Calculated properties

* HfSiC₂ (P3m1, #156), in the TiSiC₂ lattice: DFT (PBE) calculated smallest direct gap 1.063 eV
* AlB₅P₆ (P-62m, #189): HSE03 calculated smallest direct gap 1.013 eV
* ordered Cd₀.₂₅Zn₀.₇₅S (P3m1, #156), +0.75% equibiaxial strain in (10-10): DFT (PBEsol) calculated smallest direct gap 1.301 eV [experiment: Cd0.25Zn0.75S (alloy, P63mc): band gap = 3.2 eV (film, optical absorption)]
* Mg3Cd3S5Se (P3m1): HSE06@PBE calculated smallest direct gap 2.532 eV
* ordered Hf₀.₂₅Zr₀.₇₅O₂ (P-4m2, #115), +0.75% equibiaxial strain in (100): PBE0@PBE calculated smallest direct gap 6.845 eV
* Rb₃Ge₃Br₂ClI₆ (Cm, #8), +1.5% equibiaxial strain in (001), other strain components zero: HSE06@PBE calculated smallest direct gap 1.060 eV
* Li₂PdO₂ (Immm, #71), -1.5% uniaxial deformation along [010]: GW (G0W0@PBEsol) calculated smallest direct gap 3.414 eV
* B4PAs2Sb (R3m): DFT (PBEsol) calculated smallest direct gap 1.387 eV
* ordered PbTi₀.₅Hf₀.₅O₃ (Amm2, #38), at a pressure of 6 GPa: DFT (PBEsol) calculated smallest direct gap 2.253 eV
* YScInN₃ (P3m1, #156), -2% uniaxial deformation along [0001]: HSE06 hybrid DFT calculated smallest direct gap 3.184 eV
* 10H-SiC (P3m1, #156), -2.4% uniaxial deformation along [0001]: DFT (PBEsol) calculated smallest direct gap 3.002 eV [experiment: unstrained SiC (cubic, F-43m): smallest direct gap = 6.0 eV (300 K)]
* Mg2SnGeO6 (R3): PBE0@PBE calculated smallest direct gap 5.431 eV